Computed values

Compound & Space group & Case & Method & Result & experiment \\
\hline
orthorhombic SiSe2 & Ibam & - & r2SCAN+D3(BJ) & cell length a 5.946 Å; unit-cell parameter b 9.669 Å; lattice constant c 5.839 Å; ρ 3.681 g/cm^3; mean nearest-neighbor separation 2.280 Å; shortest Si–X distance (X in the first shell) 2.280 Å & a = 6.003 Å (quoted from Pearson's Handbook, on the paper's own axes), density = 3.65 g/cm³ \\
TaMoS4 & P-6m2 & +2.4% biaxial strain in the (0001) plane & PBE+D3(BJ) & cell length a 3.302 Å; lattice constant c 11.94 Å; ρ 5.968 g/cm^3; mean nearest-neighbor separation 2.451 Å; shortest Ta–X distance (X in the first shell) 2.467 Å; longest Ta bond length in the first coordination shell 2.467 Å & - \\
Al$_{3}$PAs$_{2}$ & I-4m2 & - & DFT-PBE & cell length a 4.001 Å; lattice constant c 16.95 Å; ρ 3.205 g/cm^3; mean nearest-neighbor separation 2.439 Å; shortest P–X distance (X in the first shell) 2.409 Å; longest P bond length in the first coordination shell 2.409 Å & - \\
CoPd intermetallic & P-6m2 & - & DFT-PBEsol & cell length a 2.651 Å; lattice constant c 4.208 Å; ρ 10.72 g/cm^3; mean nearest-neighbor separation 2.602 Å & - \\
ZrHfSe$_{2}$Te$_{2}$ & - & nanosheet & DFT-PBE & cell length a 3.874 Å; unit-cell parameter b 6.709 Å; mean nearest-neighbor separation 2.754 Å; thickness t measured between outermost atomic centres 3.362 Å & - \\
cotunnite-type strontium hydride & Pnma & - & DFT-PBE & cell length a 6.365 Å; unit-cell parameter b 3.859 Å; lattice constant c 7.304 Å; ρ 3.319 g/cm^3; mean nearest-neighbor separation 2.477 Å; shortest H–X distance (X in the first shell) 2.424 Å & a = 6.382, b = 3.874, c = 7.322 Å (powder X-ray diffraction, on the paper's own axes), density = 3.26 g/cm³ (orthorhombic) \\
hafnium zirconium oxide (Hf$_{3}$ZrO$_{8}$) & Cmmm & external pressure of 5 GPa & DFT-r2SCAN & cell length a 7.097 Å; unit-cell parameter b 10.04 Å; lattice constant c 3.549 Å; ρ 9.915 g/cm^3; mean nearest-neighbor separation 2.168 Å; shortest Hf–X distance (X in the first shell) 2.164 Å & - \\
BaTiO3 & Amm2 & +2.4% biaxial strain in the (001) plane & DFT (LDA) & cell length a 4.017 Å; unit-cell parameter b 5.722 Å; lattice constant c 5.533 Å; ρ 6.089 g/cm^3; mean nearest-neighbor separation 2.061 Å; shortest Ti–X distance (X in the first shell) 1.864 Å & BaTiO3 (Amm2): a = 3.99, b = 5.669, c = 5.682 Å (diffraction, on the paper's own axes); unstrained BaTiO3 (phase not stated): density = 6.02 g/cm³ (with 0.45 wt% Fe2O3) \\
GeBi$_{2}$Te$_{4}$ & R-3m & -2% (0001) biaxial strain & rVV10 & cell length a 4.346 Å; lattice constant c 42.75 Å; ρ 7.129 g/cm^3; mean nearest-neighbor separation 3.070 Å; shortest Te–X distance (X in the first shell) 3.042 Å; longest Te bond length in the first coordination shell 3.307 Å & unstrained GeBi2Te4 (trigonal, R-3m): a = 4.322 Å, density = 7.512 g/cm³ (calculated from X-ray cell) \\
CoGa$_{3}$ intermetallic & P4$_{2}$/mnm & - & DFT-PBE & cell length a 6.265 Å; lattice constant c 6.479 Å; ρ 7.002 g/cm^3; mean nearest-neighbor separation 2.376 Å & a = 6.23, c = 6.431 Å (tetragonal) \\
Hg$_{2}$STe & R3m & +0.75% uniaxial strain parallel to [11-20] & DFT (LDA) & cell length a 4.323 Å; lattice constant c 21.28 Å; ρ 8.065 g/cm^3; mean nearest-neighbor separation 2.585 Å; shortest Hg–X distance (X in the first shell) 2.503 Å; longest Hg bond length in the first coordination shell 2.776 Å & - \\
Ga$_{4}$Te$_{3}$Se & P3m1 & - & r2SCAN+D3(BJ) & cell length a 3.997 Å; lattice constant c 16.72 Å; ρ 5.317 g/cm^3; mean nearest-neighbor separation 2.521 Å; shortest Se–X distance (X in the first shell) 2.534 Å; longest Se bond length in the first coordination shell 2.534 Å & - \\
vanadyl molybdate & Amm2 & - & DFT-PBE & cell length a 3.731 Å; unit-cell parameter b 3.716 Å; lattice constant c 12.66 Å; ρ 4.293 g/cm^3; mean nearest-neighbor separation 1.868 Å & - \\
YCuOS & Pmm2 & - & DFT-PBEsol & cell length a 3.818 Å; unit-cell parameter b 4.233 Å; lattice constant c 4.099 Å; ρ 5.026 g/cm^3; mean nearest-neighbor separation 2.157 Å; shortest S–X distance (X in the first shell) 2.320 Å & - \\
La3FeSnO8 & Cmcm & - & PBE+U & cell length a 6.104 Å; unit-cell parameter b 17.71 Å; lattice constant c 7.411 Å & - \\
Mg4V2O9 & P-3c1 & - & PBE+U & cell length a 5.084 Å; lattice constant c 13.79 Å & - \\
calcium nickel germanide (Ca$_{4}$Ni$_{4}$Ge$_{3}$) & Cmcm & - & DFT-PBE & cell length a 4.175 Å; unit-cell parameter b 10.41 Å; lattice constant c 19.82 Å & - \\
Ti8Si5Ge3 & Pm & +1% uniaxial strain along [010] & DFT-PBE & cell length a 7.421 Å; unit-cell parameter b 3.568 Å; lattice constant c 9.618 Å; ρ 4.927 g/cm^3; mean nearest-neighbor separation 2.596 Å; shortest Ti–X distance (X in the first shell) 2.577 Å & - \\
antimony(III) telluride & R-3m & - & PBE+D3(BJ) & cell length a 4.274 Å; lattice constant c 29.82 Å; ρ 6.614 g/cm^3; mean nearest-neighbor separation 3.035 Å; shortest Te–X distance (X in the first shell) 3.006 Å; longest Te bond length in the first coordination shell 3.150 Å & a = 4.264, c = 30.424 Å, density = 6.5 g/cm³ (rhombohedral) \\
MnFe intermetallic & Pm-3m & - & DFT-PBEsol & cell length a 2.772 Å; ρ 8.636 g/cm^3; mean nearest-neighbor separation 2.401 Å & - \\
nickel palladium arsenide (NiPdAs) & P-62m & - & DFT-PBE & cell length a 6.994 Å; lattice constant c 3.027 Å; ρ 9.326 g/cm^3; mean nearest-neighbor separation 2.514 Å & NiPdAs (majakite): density = 10.42 g/cm³ (X-ray density) \\
Si$_{3}$C & P3m1 & - & DFT-PBEsol & cell length a 3.376 Å; lattice constant c 17.67 Å; ρ 2.748 g/cm^3; mean nearest-neighbor separation 2.019 Å; shortest Si–X distance (X in the first shell) 1.903 Å; longest Si bond length in the first coordination shell 2.342 Å & - \\
rock-salt niobium nitride & - & - & DFT (LDA) & cell length a 4.357 Å; ρ 8.584 g/cm^3; mean nearest-neighbor separation 2.179 Å & a = 4.39 Å (cubic, 298 K), density = 8.36 g/cm³ (cubic, theoretical density) \\
HfZrBr3Cl3 & P31m & at 0.5 GPa & PBE+D3(BJ) & cell length a 6.493 Å; lattice constant c 6.050 Å; ρ 4.629 g/cm^3; mean nearest-neighbor separation 2.572 Å; shortest Hf–X distance (X in the first shell) 2.512 Å; longest Hf bond length in the first coordination shell 3.064 Å & - \\
AlB2-type niobium diboride & - & - & DFT-PBEsol & cell length a 3.097 Å; lattice constant c 3.285 Å; ρ 6.972 g/cm^3; mean nearest-neighbor separation 2.001 Å & a = 3.089, c = 3.303 Å (ε, hexagonal), density = 6.97 g/cm³ (hexagonal) \\
AgCoAl & I4mm & +4.5% biaxial strain in the (001) plane & DFT-PBEsol & cell length a 3.014 Å; lattice constant c 9.118 Å; ρ 7.771 g/cm^3; mean nearest-neighbor separation 2.521 Å; shortest Co–X distance (X in the first shell) 2.418 Å; longest Co bond length in the first coordination shell 2.418 Å & - \\
HgCdSe2 & P3m1 & - & DFT-PBEsol & cell length a 4.329 Å; lattice constant c 7.062 Å; ρ 6.822 g/cm^3; mean nearest-neighbor separation 2.647 Å; shortest Cd–X distance (X in the first shell) 2.641 Å; longest Cd bond length in the first coordination shell 2.650 Å & - \\
indium gallium oxide (In$_{3}$GaO$_{6}$) & R32 & +2.25% (10-10) biaxial strain & DFT-PBEsol & cell length a 5.344 Å; lattice constant c 29.18 Å; ρ 6.902 g/cm^3; mean nearest-neighbor separation 2.060 Å; shortest In–X distance (X in the first shell) 2.111 Å; longest In bond length in the first coordination shell 2.342 Å & - \\
CrN & I4/mmm & - & DFT-PBEsol & cell length a 2.884 Å; lattice constant c 4.059 Å; ρ 6.492 g/cm^3; mean nearest-neighbor separation 2.030 Å & CrN (fcc, Fm-3m): density = 6.12 g/cm³ \\
α-selenium monobromide & - & external pressure of 4 GPa & rev-vdW-DF2 & cell length a 15.97 Å; unit-cell parameter b 6.234 Å; lattice constant c 3.891 Å; ρ 5.450 g/cm^3; mean nearest-neighbor separation 2.517 Å; shortest Br–X distance (X in the first shell) 2.550 Å & SeBr (Aea2): a = 14.069, b = 6.744, c = 5.309 Å (diffraction, on the paper's own axes) \\
GdCoPd$_{12}$ intermetallic & Fm-3c & - & PBE+U & cell length a 12.41 Å & - \\
magnesium zinc oxide (Mg$_{5}$Zn$_{3}$O$_{8}$) & R3m & -0.5% (0001) biaxial strain & DFT-PBE & cell length a 2.997 Å; lattice constant c 60.44 Å; ρ 4.722 g/cm^3; mean nearest-neighbor separation 2.132 Å; shortest O–X distance (X in the first shell) 2.101 Å; longest O bond length in the first coordination shell 2.195 Å & - \\